compound & space group & system & method & remark & calculated band gap [eV] & measured \\
\hline
Cs2HgSe2 & C2/m & on the lattice of Cs2HgPo2 & MN12-SX & doubtful: a control may not isolate what it is meant to, or may not be quite as described & 2.11 & unstrained Cs2HgSe2 (Pbam): band gap = 2.9 eV (powder, diffuse reflectance) \\